{"compound": "tetragonal Sr16TiSn15O48", "space_group": "I4/m", "method": "G0W0 with spin-orbit coupling", "calculated band gap [eV]": 4.31}
{"compound": "orthorhombic AgCuS", "space_group": "Pnma", "method": "r²SCAN", "calculated band gap [eV]": 0.65, "measured": "AgCuS (room-temperature orthorhombic (beta), Cmc21): band gap 1.25 eV (powder, 300 K, diffuse reflectance)"}
{"compound": "monoclinic CoCr4Sn3(PO4)8", "space_group": "Cm", "method": "r²SCAN+U", "calculated band gap [eV]": 0.00}
{"compound": "monoclinic Cu2PdTe6", "space_group": "P2_1/c", "method": "HSE", "calculated band gap [eV]": 0.00}
{"compound": "tetragonal PrMnO4", "space_group": "I4_1/amd", "method": "r²SCAN+rVV10", "remark": "4f levels left out", "calculated band gap [eV]": 1.56}
{"compound": "BaLa7Y24O48", "space_group": "P-1", "method": "HSE", "calculated band gap [eV]": 0.93}
{"compound": "monoclinic RuAsTe", "space_group": "P2_1/c", "method": "HSE", "calculated band gap [eV]": 1.64}
{"compound": "triclinic CaCd7Zn8Te12Se4", "space_group": "P1", "system": "without spin polarization", "method": "HSEsol", "calculated band gap [eV]": 1.78}
{"compound": "trigonal Zr9Cu2Bi6", "space_group": "P312", "system": "without spin polarization", "method": "r²SCAN+rVV10", "calculated band gap [eV]": 0.00}
{"compound": "orthorhombic Sr7HfN6", "space_group": "Pbcn", "method": "HSE", "calculated band gap [eV]": 2.04}
{"compound": "cubic SrPo", "space_group": "Fm-3m", "method": "r²SCAN+rVV10", "calculated band gap [eV]": 1.91}
{"compound": "triclinic Zn15SnTa8N24", "space_group": "P1", "method": "HSE", "calculated band gap [eV]": 1.61}
{"compound": "monoclinic Ge2AsS2", "space_group": "C2/m", "method": "HSE", "calculated band gap [eV]": 0.00}
{"compound": "monoclinic TeSeO4", "space_group": "Cc", "method": "HSE", "calculated band gap [eV]": 4.13}
{"compound": "CsWF7", "space_group": "Pa-3", "method": "r²SCAN+U", "calculated band gap [eV]": 5.15}
{"compound": "orthorhombic MgCd2Se3", "space_group": "Imm2", "method": "DD-r²SCANH with spin-orbit coupling", "calculated band gap [eV]": 2.55}
{"compound": "monoclinic K2ZrGe2O7", "space_group": "C2/c", "method": "HSE", "calculated band gap [eV]": 5.95}
{"compound": "orthorhombic Sc5As2Se", "space_group": "Pnma", "method": "r²SCAN+rVV10", "calculated band gap [eV]": 0.00}
{"compound": "Cu2ZnSnTe2Se2", "space_group": "C2", "method": "HSE", "calculated band gap [eV]": 0.56}
{"compound": "alpha′-Eu2SiO4", "method": "HSE", "calculated band gap [eV]": 2.19, "measured": "Eu2SiO4 (P21/c): band gap 2.5 eV (295 K, optical absorption edge)"}
{"compound": "TlV3O8", "space_group": "P21/m", "method": "HSE", "calculated band gap [eV]": 2.86}
{"compound": "orthorhombic Ca2AuN", "space_group": "Cmcm", "method": "r²SCAN+rVV10", "calculated band gap [eV]": 0.00}
{"compound": "tetragonal ZnAl2Se4", "space_group": "I-4", "system": "start: r²SCAN", "method": "GW (G₀W₀@r²SCAN)", "calculated band gap [eV]": 3.97, "measured": "band gap 3.5 eV (single crystal, 298 K)"}
{"compound": "tetragonal Pd14AgSb", "space_group": "I4/mmm", "method": "r²SCAN", "calculated band gap [eV]": 0.00}